Computed values

Compound & Space group & System & Method & Remark & Result & measured \\
\hline
CaAl2O4 & P21/m & - & evGW0@r2SCAN & - & calculated widest gap near the Fermi level 7.851 eV; calculated gap between filled and empty levels 7.851 eV & - \\
Co$_{8}$PdS$_{8}$ & I4/mmm, tetragonal & - & PBEsol & - & density of states within about 0.4 eV of the Fermi level 0.463 states/eV per atom & - \\
LaSnSe & I4/mmm, tetragonal & (100)-oriented surface, 8.4 Å film & r2SCAN+SOC & - & work function 4.4 eV & - \\
RbBeCl$_{3}$ & Cmc2$_{1}$, orthorhombic & neutral vacancy on the Be sublattice, 30-atom cell, from the pure elements & r²SCAN & - & formation energy 5.7 eV & - \\
In$_{8}$Sn$_{3}$ & C2/m, monoclinic & (110)-oriented surface, 8.7 Å film & r²SCAN & - & mean distance to the nearest neighbour 3.114 Å; distance between the film's outermost nuclei 7.739 Å; shortest distance between two atoms 3.040 Å & - \\
HgZn2S2Se & P3m1 & (11-20) surface, 6.0 Å film & SCAN+rVV10 & - & calculated band gap 1.9 eV & - \\
AlBiO$_{4}$ & Cmmm, orthorhombic & - & PBEsol+D3(BJ) & - & calculated widest gap near the Fermi level 2.121 eV & - \\
NbSiC2 & Pmn21 & - & HSE06 & - & density of states within about 0.4 eV of the Fermi level 0.310 states/eV per atom & - \\
Hf$_{5}$SnSb$_{2}$ & I4/mcm, tetragonal & (101)-oriented surface, 12.5 Å film & HSE06 & - & density of states within about 0.2 eV of the Fermi level 0.513 states/eV per atom & - \\
S4 V1 W1 & No. 164 & Cr at the vanadium position, 1 in every 6 substituted & HSE06+D3(BJ) & - & density of states within about 0.4 eV of the Fermi level 0.083 states/eV per atom; spin polarisation near the Fermi level -63.52 %; net spin moment of the cell 4.904 μB; largest spin moment on one atom 2.416 μB & - \\
HfZr2Ru9C3 & P-3m1 & - & r²SCAN & - & density 10.73 g/cm³; mean distance to the nearest neighbour 2.202 Å; lattice constant a 5.754 Å; lattice constant c 7.053 Å; mean distance from Hf to its 12 nearest neighbours 2.873 Å; mean distance from Zr to its 12 nearest neighbours 2.880 Å & - \\
Zr2Ni3CuGa2 & P3m1 & (11-20) surface, 6.1 Å film & PBEsol & - & surface energy 2.1 J/m² & - \\
YAuO2 & P63/mmc & - & HSE06@PBE & - & calculated band gap 3.5 eV & - \\
ScFe4Ga & F-43m & neutral Sc vacancy, 24-atom cell & BEEF-vdW & - & density of states within about 0.4 eV of the Fermi level 0.939 states/eV per atom; spin polarisation near the Fermi level -31.56 %; net spin moment of the cell 31.27 μB; largest spin moment on one atom 2.108 μB & - \\
Y$_{5}$PtSe$_{4}$ & I4/mmm, tetragonal & (100)-oriented surface, 4.0 Å film & PBEsol & - & density of states within about 0.2 eV of the Fermi level 1.349 states/eV per atom & - \\
WMo2CrN4 & P-6m2 & - & HSE03+SOC & - & calculated band gap 0.0 eV & - \\
RuAl3 & P42/mnm & (001) surface, 9.8 Å film & TM & - & surface energy 2.3 J/m² & - \\
Ta$_{2}$Ti$_{3}$C$_{5}$ & Immm, orthorhombic & (001)-oriented surface, 7.7 Å film & r2SCAN+D3(BJ)-ATM & - & surface energy 3.8 J/m² & - \\
V$_{4}$AgTe$_{8}$ & F-43m, cubic & (001)-oriented surface, 10.9 Å film & LDA & - & work function 5.2 eV & - \\
Zn$_{2}$In$_{2}$PNO$_{2}$ & Pm, monoclinic & - & HSE06 & doubtful: it includes the strain energy of another functional's geometry & energy of mixing from ZnInNO and ZnInPO in the Pmc21 structure 71.42 meV/atom & - \\
LaSc$_{2}$Zn & P4/mmm, tetragonal & - & PBEsol & - & density of states within about 0.4 eV of the Fermi level 1.203 states/eV per atom & - \\
V3Mo & Cmcm & (110) surface, 14.6 Å film & HSEsol & - & work function 4.1 eV & - \\
Pb$_{3}$CdSnS$_{5}$ & R3m, rhombohedral & - & HSE06 & - & calculated band gap 0.8 eV & - \\
Y$_{5}$Si$_{3}$ & P6$_{3}$/mcm, hexagonal & Y-site Ta (15-fold site), 1 in 20 & r²SCAN & - & substitution energy 2.1 eV & - \\
TiSnTaS6 & Cm & - & LDA & - & density of states within about 0.2 eV of the Fermi level 0.306 states/eV per atom & - \\
Ce3YRh4P4 & C2 & - & HSE06 & - & calculated band gap 0.0 eV & - \\
Ti2HgCl4 & C2/m & Br substituting for Cl (site 2 of 2), 25% Br & r2SCAN+D3(BJ) & - & lattice constant a 18.42 Å; lattice constant b 3.269 Å; lattice constant c 5.937 Å; mean distance from the doped site to its 3 nearest neighbours 2.659 Å; change in volume per atom 4.839 % & - \\
CuAu-ordered CuAlSe$_{2}$ & - & Cu-site Pb, 1 in 8 & LDA & doubtful: it includes the strain energy of another functional's geometry & substitution energy 1.9 eV & - \\
Pt$_{2}$In$_{3}$ & P-3m1, trigonal & (0001)-oriented surface, 5.5 Å film & r²SCAN & - & density of states within about 0.2 eV of the Fermi level 0.405 states/eV per atom & - \\
Rb3PdF5 & P4/mbm & O substituting for F (next to 4 Rb), 1 in 20 & PBEsol & - & substitution energy 4.4 eV & - \\
orthorhombic TlO$_{4}$Cl & Pnma, orthorhombic & - & r²SCAN & - & volume 17 Å³ per atom & volume 17.02 Å³/atom (diffraction) \\
In3Al3PAs5 & P1 & neutral In vacancy (site 3 of 3), 36-atom cell, from the pure elements & r²SCAN & - & formation energy 3.9 eV & - \\